DFT results

27R-silicon carbide by EDIP (force field) → cell volume per atom 10 A^3/atom [experimental value: volume 10.34 Å³/atom (27-layer polytype, diffraction)]
Cs2Ag3H5 (C2/m) by optB86b-vdW → cell volume per atom 19 A^3/atom
L12 ZnPt$_3$ by LDA → lowest q = 0 optical phonon frequency ν$_{opt}$ (minus sign if imaginary) 113.2 cm^-1
TaPt$_3$ (Fmmm) by HSE06 → DOS near E$_F$ (about ±0.4 eV) 0.283 states/eV per atom
TiPtCuZn (I$\bar{4}$m2) by vdW-DF → formation energy from the elements -0.5 eV atom⁻¹
Fr$_2$NaInF$_6$ (Fm$\bar{3}$m) by r²SCAN+D4+SOC → cell volume per atom 18 A^3/atom
Cu$_3$AsSe$_2$S$_2$ (Cmm2) by PBEsol → DOS near E$_F$ (about ±0.4 eV) 0.442 states/eV per atom, largest normal-mode wavenumber at the simulation cell's Brillouin-zone center 323.9 cm^-1, mixing energy relative to Cu$_3$AsS$_4$ and Cu$_3$AsSe$_4$ in the P$\bar{4}$3m structure 5.506 meV/atom
LaNi$_2$Si (R$\bar{3}$m) by rev-vdW-DF2 → cell volume per atom 17 A^3/atom [experimental value: volume 17.63 Å³/atom (293 K, diffraction)]
ordered ZnSn$_{0.5}$Ge$_{0.5}$N$_2$ (I$\bar{4}$), +1% strain along [001], no Poisson relaxation by PBEsol → energy difference ΔE with respect to the unstrained lattice 0.882 meV/atom, uniaxial normal stress (compression negative) 2.290 GPa
In$_4$N$_2$PAs (P3m1) by r²SCAN+SOC → cell volume per atom 21 A^3/atom
BaLaRh$_2$Ge$_2$ (P4mm) by PBEsol → DOS near E$_F$ (about ±0.2 eV) 0.558 states/eV per atom, G$_{VRH}$ 30.35 GPa, Hill-averaged Young's modulus 74.50 GPa, elastic stiffness coefficient c$_{11}$ 124.5 GPa, elastic stiffness coefficient c$_{12}$ 49.50 GPa, elastic stiffness coefficient c$_{13}$ 25.68 GPa
InGaSSe$_2$ (Cc), biaxially strained by -1% in the (010) plane by PBEsol (remark: without LO-TO splitting) → top zone-centre optical mode 371 cm^-1